DFT results

Y<sub>2</sub>PdAg [P4/mmm], -2% biaxial strain in the (110) plane
functional: PET-OMat-S (machine-learned potential)
remark: without LO-TO splitting
ω<sub>max</sub>(Γ): 162 1/cm

Sn<sub>2</sub>Ge<sub>3</sub>SiN<sub>8</sub> [R3m], -1.5% uniaxial strain along [0001]
functional: PBEsol
remark: without LO-TO splitting
ω<sub>max</sub>(Γ): 888 1/cm

VCo<sub>3</sub>Al<sub>2</sub> [P4/mmm], +2.4% uniaxial strain along [001], other dimensions held
functional: PBEsol
remark: without LO-TO splitting
ω<sub>max</sub>(Γ): 352 1/cm

NaTlCdTe<sub>2</sub> [C2/m]
functional: PBEsol
remark: doubtful
mean electronic dielectric constant ε<sub>∞</sub>: 9.773
polarization-averaged long-wavelength refractive index: 3.126

Hf<sub>4</sub>Pt<sub>3</sub>NiGe<sub>4</sub> [R3m]
functional: PBEsol
remark: without LO-TO splitting
ω<sub>max</sub>(Γ): 261 1/cm

antimonselite (Sb<sub>2</sub>Se<sub>3</sub>), -1% biaxial strain in the (100) plane
functional: r2SCAN+D3(BJ)
remark: without LO-TO splitting
ω<sub>max</sub>(Γ): 232 1/cm
observed: unstrained Sb2Se3 (orthorhombic Pbnm, Pnma): highest zone-centre phonon = 213.3 cm⁻¹ (single crystal, Raman spectroscopy)

Ag2SnH6 [P-3m1]
functional: MACE-MPA-0 (machine-learned potential)
formation energy from the elements: 0.36 eV per atom

Sc<sub>2</sub>MgSe<sub>4</sub> [R3m]
functional: DD-PBE0
calculated min. direct gap: 2.399 eV
observed: Sc2MgSe4 (Fd-3m): optical gap = 2.3 eV (a weak edge, below a stronger one near 2.8 eV, at 295 K, from a Tauc plot of absorption, on a powder)

Cs<sub>4</sub>BeAs<sub>2</sub> [R-3m]
functional: PET-OMat-S (machine-learned potential)
atomic volume: 44.5 Å³ per atom

YVO4 [I41/amd]
functional: r2SCAN
remark: without LO-TO splitting
ω<sub>max</sub>(Γ): 914 1/cm
observed: highest zone-centre phonon = 891 cm⁻¹ (powder, FT-Raman)

Zn<sub>3</sub>WN<sub>4</sub> [I-42m]
functional: LC-ωPBE
calculated min. direct gap: 8.668 eV

CdHg<sub>2</sub>ZnTe<sub>3</sub>S [Cm]
functional: r2SCAN
average nearest-neighbor distance around Te (CN = 4): 2.769 angstrom
average nearest-neighbor distance around S (CN = 4): 2.599 angstrom

AlVO4 [F-43m], at 6 GPa
functional: PBEsol
minimum optical phonon frequency ω<sub>min</sub> at the Γ point (imaginary modes negative): -135.3 1/cm

ScBiO<sub>3</sub> [C2/m]
functional: PBEsol
static ε<sub>r</sub>: 27.0

InAlBP3 [Cm]
functional: PET-MAD-S 1.6 (machine-learned potential)
remark: without LO-TO splitting
ω<sub>max</sub>(Γ): 667 1/cm

Si<sub>2</sub>TeS<sub>3</sub> [C2]
functional: LDA
mixing enthalpy with respect to I-42d SiS<sub>2</sub> and I-42d SiTe<sub>2</sub>: 28.44 meV per atom